crystal  space group  case  method  remark  result  observed
Pb3Zr2HfO9  Pm  -  GGA-PBEsol  -  density 8.700 g/cc; mean nearest-neighbour distance 2.096 Å; lattice parameter along the a axis 4.174 Å; b 4.111 Å; c-axis length 12.54 Å; interaxial angle β in the conventional cell 91.19 degrees  -
ZrBr  R-3m, No. 166  +1.6% isotropic strain within the (0001) plane  PBE+D3(BJ)  -  lattice parameter along the a axis 3.543 Å; c-axis length 27.79 Å; density 5.644 g/cc; mean nearest-neighbour distance 2.771 Å; shortest Zr nearest-neighbour distance 2.771 Å; maximum first-shell bond length around zirconium 3.091 Å  unstrained ZrBr (R-3m): a = 3.503, c = 28.071 Å (X-ray powder diffraction)
ordered AlP0.5As0.5  R3m, No. 160  -  GFN1-xTB (tight binding)  without LO-TO splitting  highest phonon wavenumber at q = 0 (without LO–TO splitting) 420 cm⁻¹  -
Al6P5As  Cm  on the lattice of Ga6P5As  GGA-PBEsol  doubtful  conduction-band effective mass 0.31 mₑ  -
zinc-blende Si0.5Ge0.5  -  -1.5% isotropic strain within the (001) plane  PET-OMAD-S (machine-learned potential)  -  lowest optical phonon frequency at Γ (imaginary shown as negative) 408.9 cm⁻¹  -
olivine LiMnPO4  -  uniaxial strain ∥ [001]: +1.5%  GGA-PBEsol  not the ground state  lattice parameter along the a axis 10.34 Å; b 6.063 Å; c-axis length 4.790 Å; density 3.469 g/cc; mean nearest-neighbour distance 1.711 Å; shortest O nearest-neighbour distance 1.536 Å  LiMnPO4 (Pnma): a = 10.419, b = 6.088, c = 4.73 Å (150 K, four-circle X-ray diffraction, on the paper's own axes); unstrained LiMnPO4 (lithiophilite, Pnma): density 3.34 g/cm³ (printed as specific gravity)
ordered KTa0.5Nb0.5O3  Fm-3m, No. 225  -  GGA-PBEsol  -  lattice parameter along the a axis 7.976 Å; density 5.864 g/cc; mean nearest-neighbour distance 2.158 Å  -
transjordanite (Ni2P)  -  uniaxial strain ∥ [0001]: -3.6%  RPBE  -  calculated E_gap 0.00 eV  unstrained Ni2P (P-62m): band gap 0 eV (metallic, no gap)
TiS2  P-3m1, No. 164  +0.5% isotropic strain within the (0001) plane  PBE+D3(BJ)  -  mean atomic volume 18.1 Å3/atom  unstrained TiS2 (P-3m1): volume 18.96 Å³/atom (diffraction)
Ni2InSb  Fm-3m  -  GGA-PBE  -  mean atomic volume 16.5 Å3/atom  -
Mg2CdZnS4  I-42m  +2.4% biaxial strain in the (001) plane, other dimensions held  HSE06@PBE  -  calculated lowest direct bandgap 3.048 eV  -
LaIr3  R-3m, No. 166  uniaxial strain ∥ [1-100]: +2%  r2SCAN meta-GGA  -  c-axis length 26.53 Å; density 15.89 g/cc  unstrained LaIr3 (rhombohedral PuNi3 type, R-3m): a = 5.32, c = 26.34 Å (hexagonal setting, diffraction)